Simulation summary

1. FeCoPt (Imma): r2SCAN bulk modulus B 214 GPa
2. Se$_{3}$S (P3$_{1}$21), temperature: 600, bands: hse06, carriers: holes, doping: 19: phonons at Γ and the response to a field (r2SCAN+rVV10) low-frequency dielectric constant used as input to AMSET 9.5, effective PO phonon energy ħω_PO 17 meV
3. ScCdBi (P4/nmm): rev-vdW-DF2 magnetic moment 0.00 μB/atom
4. Li5Cu2Ge2 (P-3m1), spin-orbit: if heavy: r2SCAN ρ(300 K) for 8 nm × 8 nm wire (r2SCAN, SOC-corrected where applicable) 19.8 μΩ cm
5. ordered Mg$_{0.125}$Cd$_{0.875}$Te$_{2}$ (P$\bar{1}$), temperature: 900, bands: hse06, carriers: electrons, doping: 19: AMSET without the carriers' screening of phonons (r2SCAN's bands fitted to HSE06's, with spin-orbit coupling) AMSET electron drift mobility at T = 900 K 12 cm²/Vs, second-best-axis μ$_{n}$ at 900 K computed with AMSET 12 cm²/Vs, Fröhlich scattering fraction for electrons in the impurity-free crystal at 900 K 94 %, polar optical phonon scattering rate of electrons in the pure crystal at 900 K 204.4 per ps, μ$_{n}$ from AMSET at 900 K and 10¹⁹ electrons/cm³ 11 cm²/Vs, electron conductivity σ$_{n}$ at 900 K (10¹⁹ electrons/cm³, AMSET) 17 S/cm
6. AlVO$_{4}$ (P2/c): r2SCAN+U ΔE$_{f}$ -2.76 eV atom⁻¹
7. InGe3P (Imm2): r2SCAN+rVV10 magnetic moment 0.00 μB/atom
8. Ba$_{3}$AlO$_{4}$ (I4/mcm): r2SCAN variation of reflectance R with polarisation at 633 nm 2 points, average interband ε$_{2}$ from 800 to 2500 nm 0.2, volume-normalized absorption cross-section of a small spherical particle in water, averaged over λ = 700–1350 nm 2.0 μm² per μm³, volume-normalized absorption cross-section of a small spherical particle in water, averaged over λ = 400–700 nm 7.7 μm² per μm³
9. CdGa4As2Se4 (C222): DD-r2SCANH with spin-orbit coupling DD-r2SCANH minimum direct gap minus fundamental gap 0.00 eV
10. CdSbAs (I2$_{1}$2$_{1}$2$_{1}$): HSE06 calculated E$_{g}$ 0.45 eV
11. rutile HfO$_{2}$: r2SCAN0 cell volume per atom 12.4 Å^3/atom; vs experimental value: HfO2 (P21/c): volume = 11.53 Å³/atom (diffraction)
12. Be$_{2}$BO$_{2}$(BO$_{3}$) (Ima2): r2SCAN ε$_{elec}$ from r2SCAN 2.70
13. La$_{2}$Bi$_{2}$O$_{7}$ (Fd$\bar{3}$m): r2SCAN, from the optical spectrum free-carrier plasma energy 1.65 eV
14. Ca$_{2}$Bi$_{2}$O$_{5}$ (P$\bar{1}$): MPB, on r2SCAN with the gap of HSE06 lower wavelength bound of a waveguide's anomalous-dispersion regime 746 nm
15. MgVS$_{2}$ (P4/mmm): r2SCAN+rVV10 magnetic moment 0.00 μB/atom
16. SrHfV$_{2}$O$_{8}$ (C2/c): r2SCAN+U elastic shear modulus 33 GPa, Young's modulus (Y) 82 GPa
17. CeHf3Zr4O16 (I-4m2): r2SCAN static k value 54.1
18. Al2GeS (I-42d): strained cells' levels (r2SCAN, without spin-orbit coupling) hole deformation potential 0.8 eV
19. GaGeSe (R$\bar{3}$m): HSE06 with spin-orbit coupling where it matters, at 300 K n-type DOS effective mass m$_{d}$* at the HSE06 level 0.12 mₑ
20. Ti3RuOs2 (P-3m1): r2SCAN calculated E$_{g}$ 0.00 eV
21. half-Heusler MgCuSb: r2SCAN electrical resistivity at 300 K 25.9 μΩ cm
22. MgSnVO$_{3}$F$_{3}$ (P2$_{1}$/c): r2SCAN cell volume per atom 11.4 Å^3/atom
23. BeSe (P6$_{3}$/mmc): HSE06 calculated E$_{g}$ (direct) 3.30 eV; vs experimental value: BeSe (zincblende, F-43m): smallest direct gap = 5.5 eV (direct gap at zone centre)
24. HfZrN$_{2}$ (R$\bar{3}$m), spin-orbit: if heavy: Eliashberg theory (on r2SCAN's linear response, with PBEsol's spin-orbit correction) T$_{c}$ (iso. Eliashberg, r2SCAN, incl. any SOC correction) 12.7 K, anisotropic Eliashberg Tc with the r2SCAN functional (incl. SOC correction, if any) 13.5 K, dimensionless e-ph coupling constant 0.87, logarithmic moment ω$_{log}$ of the Eliashberg spectral function at the r2SCAN level, after any spin-orbit correction 25.8 meV, linear specific heat coefficient γ$_{el}$ (r2SCAN, incl. any SOC correction) 5.48 mJ/(mol K²), clean-limit London penetration depth (r2SCAN, with any spin-orbit correction) 35 nm